SevenNet-l3i5 (machine-learned potential) run on ordered Sr1.5Ca0.5ScRuO6 (space group No. 146) finished: average volume per atom = 13 A^3/atom
DFT (PBEsol) run on bcc Fe finished: average volume per atom = 11 A^3/atom [measured: volume = 11.64 Å³/atom (10 K, diffraction)]
LAK run on C1 Hf5 P4 (space group No. 87) finished: near-Fermi-level density of states (DOS, window half-width ≈ 0.4 eV) = 0.320 states/eV per atom
DFT (PBEsol) run on (100) ordered Ga0.5Al0.5N surface (space group No. 31), slab thickness = 4.7 Å finished: EA = 3.9 eV
DFT (PBE) run on Mo2WSeS5, sheet (remark: doubtful) finished: EA = 3.8 eV
r2SCAN meta-GGA run on C1 Hf1 N2 Zr2 (space group No. 156), neutral Hf vacancy defect, supercell of 24 atoms finished: near-Fermi-level density of states (DOS, window half-width ≈ 0.4 eV) = 0.177 states/eV per atom
HSE06 hybrid DFT run on Cl1 Fe1 I3 Mg1, 2D sheet (remark: doubtful) finished: EA = 4.0 eV
DFT-LDA run on ThCr2Si2-type YIr2Si2 finished: near-Fermi-level density of states (DOS, window half-width ≈ 0.2 eV) = 0.340 states/eV per atom